SnGe [I-4m2] by DFT (PBE) => volume per atom 24.2 Å³ per atom
rhombohedral perovskite AlLaO3, +2% biaxial (0001) strain at constant perpendicular cell length by LDA (VWN) => calculated VBM–CBM gap 3.98 eV [observed: unstrained AlLaO3 (R-3c): band gap = 5.6 eV (single crystal, optical measurement)]
tetragonal Ba2O6TiZr [P4/mmm] by AM05 => harmonic average of the effective mass of holes over crystal directions 1.298 m₀
orthorhombic Cu2MnSn [Cmcm], (100) plane strained biaxially by -1.5% by SCAN => net magnetic moment μ 1.00 Bohr magnetons per atom [observed: unstrained Cu2MnSn (Fm-3m): saturation moment per atom = 1.02 μB (printed as average moment per Mn atom)]
SnS2 [Fd-3m] by r2SCAN meta-GGA => ε(0) 12.6 [observed: SnS2 (P-3m1): static permittivity = 6.2 (along c, infrared reflectivity)]
BiAl3O6 [Cm] by DFT (PBE) => electron effective mass 1.22 m₀
ZrV2SSe5 [P3m1] by HSEsol => net magnetic moment μ 0.23 Bohr magnetons per atom
tetragonal KLaO6Ti2 [I-42m] by DFT (PBE) => ΔE_f -2.98 eV atom⁻¹